First-principles data

| formula | space group | system | functional | remark | result | observed |
|---|---|---|---|---|---|---|
| SnO<sub>2</sub> | P6<sub>2</sub>22 | - | PBEsol | - | volumetric mass density 3.707 g/cc; nearest-neighbor distance averaged over all atoms 1.929 Å; length of lattice vector a 5.968 Å; lattice constant c 6.567 Å; average Sn-site bond length (4 nearest neighbors) 1.929 Å | SnO2 (P42/mnm): density 7 g/cm³ (288 to 298 K) |
| hexagonal-diamond Ge | P63/mmc | +2.4% biaxial strain in the (0001) plane, other dimensions held | PET-MAD-S 1.6 (machine-learned potential) | without LO-TO splitting | highest optical phonon frequency at Γ 279 cm^-1 | unstrained Ge (4-layer polytype, P63/mmc): highest zone-centre phonon 299 cm⁻¹ (powder, Raman) |
| CoAl2O4 | Fd-3m | - | r2SCAN | - | reciprocal of the direction-averaged inverse hole effective mass 4.142 m₀; largest single-site spin moment (m<sub>max</sub>) 2.524 μ_B | ordered moment 1.9 μB (spinel, for Co, collinear, along [001]) |
| Mg<sub>3</sub>HgS<sub>3</sub>Se | P3m1 | - | MACE-MPA-0 (machine-learned potential) | - | C<sub>44</sub> 15.03 GPa; Poisson's ratio (Voigt–Reuss–Hill average) 0.352; isotropic aggregate V<sub>P</sub> 4.467 km/s; isotropic aggregate V<sub>S</sub> 2.133 km/s; Debye temperature from elastic constants 243.5 K | - |
| VNiAg | Imm2 | - | PET-OMat-S (machine-learned potential) | - | bulk modulus K 147 GPa | - |
| Bi<sub>2</sub>Te<sub>3</sub> | R-3m | (0001) in-plane biaxial strain of -0.75% | MS2 | - | electron effective mass 0.09 m₀ | unstrained Bi2Te3 (tetradymite, R-3m): electron mass 0.58 m_e (density-of-states) |
| Al<sub>4</sub>NPAs<sub>2</sub> | Cm | - | PET-OMat-S (machine-learned potential) | - | lowest optical-branch frequency at the BZ center (negative for an imaginary mode) 75.64 cm^-1 | - |
| MoW<sub>2</sub>NbSe<sub>8</sub> | Pmm2 | - | PBEsol | - | DOS within ~0.4 eV of E<sub>F</sub> 0.265 states/eV per atom | - |